Simulation summary

double perovskite Ba2CaOsO6, +2.25% isotropic strain within the (111) plane by revPBE => average volume per atom 15.8 Å3/atom [experimental value: unstrained Ba2CaOsO6 (Fm-3m): volume 14.60 Å³/atom (diffraction)]
trigonal Te, -0.8% isotropic strain within the (0001) plane by r2SCAN+D3(BJ) => average volume per atom 33.6 Å3/atom [experimental value: unstrained Te (P3121): volume 33.99 Å³/atom (diffraction)]
Ga1 In1 Se3 (R32, rhombohedral) by PET-MAD-S 1.6 (machine-learned potential) => average volume per atom 23.6 Å3/atom
NdFeSi (P4/nmm) by MACE-MPA-0 (machine-learned potential) => average volume per atom 19.4 Å3/atom
B1 F4 In1 Te1 (F-43m, cubic) by PBE => average volume per atom 16.4 Å3/atom
B3 In2 P1 Sb4 (R3m, rhombohedral) by PW91 => average volume per atom 22.8 Å3/atom
IrRhCu6 (P-6m2) by PBEsol => average volume per atom 12.1 Å3/atom
Mg2 S3 Se1 Sn2 (Pm, monoclinic) by MACE-MPA-0 (machine-learned potential) => average volume per atom 22.4 Å3/atom
O3 Pb1 Ti1 (Pm-3m, cubic), under 20 GPa pressure by r2SCAN => average volume per atom 11.2 Å3/atom [experimental value: O3 Pb1 Ti1 (P4mm) at ambient pressure: volume 12.67 Å³/atom (158 K, diffraction)]
ordered ReS0.5Se1.5 (P3m1, trigonal) by PBE+D3(BJ) => average volume per atom 18.4 Å3/atom
ZrTi4N5 (R-3m), +1.6% biaxial strain in the (10-10) plane by LAK => average volume per atom 10.5 Å3/atom
Mg2 O6 Si1 Sn1 (R3, rhombohedral), +3% isotropic strain within the (0001) plane by rigid-ion Morse (force field) => average volume per atom 10.8 Å3/atom
ordered SnS1.5Se0.5 (Cm, monoclinic) by LDA => average volume per atom 22.4 Å3/atom
Co2 Mn1 Pd2 (R3m, rhombohedral) by PET-OMat-S (machine-learned potential) => average volume per atom 13.4 Å3/atom
Ga1 Hg1 Sb2 Zn1 (P2/m, monoclinic) by PET-OMat-S (machine-learned potential) => average volume per atom 27.3 Å3/atom
TiTaAl6 (Cmmm), -3% biaxial strain in the (001) plane by PET-MAD-S 1.6 (machine-learned potential) => average volume per atom 14.8 Å3/atom
Ba1 Cu1 O3 Sr1 (Imm2, orthorhombic) by LDA => average volume per atom 15.1 Å3/atom
NiAs-type NiTe by r2SCAN => average volume per atom 18.2 Å3/atom [experimental value: volume 18.15 Å³/atom (diffraction)]
O6 V2 Zn1 (C2, monoclinic), under 10 GPa pressure by LDA => average volume per atom 9.7 Å3/atom [experimental value: O6 V2 Zn1 (C2) at ambient pressure: volume 11.07 Å³/atom (diffraction)]
forsterite (Mg2SiO4) (Pnma, orthorhombic), ε_[100] = +0.8%, uniaxial by rigid-ion Morse (force field) => average volume per atom 10.6 Å3/atom [experimental value: unstrained Mg2SiO4 (Pnma): volume 10.37 Å³/atom (298 K, diffraction)]
Ni1 Pt1 Si2 (Pmc21, orthorhombic), -1.5% isotropic strain within the (001) plane by r2SCAN => average volume per atom 13.2 Å3/atom
TaNbO5 (P2/m) by r2SCAN => average volume per atom 12.3 Å3/atom
Mo1 Nb2 S8 W1 (Cm, monoclinic), ε_[001] = -3%, uniaxial by PBE+D3(BJ) => average volume per atom 17.6 Å3/atom
Ca3 Cu1 O6 V1 (C2/c, monoclinic) by PBE+U => average volume per atom 12.3 Å3/atom
Nb1 O6 Sb1 Sr2 (Amm2, orthorhombic) by PBEsol => average volume per atom 14.7 Å3/atom
Co2 Fe2 Ni1 (C2/m, monoclinic), under 2.5 GPa pressure by EAM (force field) => average volume per atom 11.1 Å3/atom
orthorhombic MgSiN2 (Pna21, orthorhombic), +1% isotropic strain within the (010) plane by r2SCAN => average volume per atom 10.7 Å3/atom
orthorhombic SiS2, under 8 GPa pressure by PET-OMAD-S+D3(BJ) (machine-learned potential) (remark: doubtful: it relaxed to a cell whose proportions differ from the given one's by over 8%) => average volume per atom 17.6 Å3/atom [experimental value: SiS2 (Ibam) at ambient pressure: volume 24.65 Å³/atom (diffraction)]
Se (P3121, trigonal) by PBE (remark: doubtful: it relaxed to a cell whose proportions differ from the given one's by over 8%) => average volume per atom 29.5 Å3/atom [experimental value: volume 27.10 Å³/atom (diffraction)]
HfMoN2 (P-6m2) by rev-vdW-DF2 => average volume per atom 11.0 Å3/atom
L1₁-ordered PtCu by PBE => average volume per atom 14.0 Å3/atom
ordered Ge0.625Si0.375 (R3m, rhombohedral) by PBEsol => average volume per atom 21.6 Å3/atom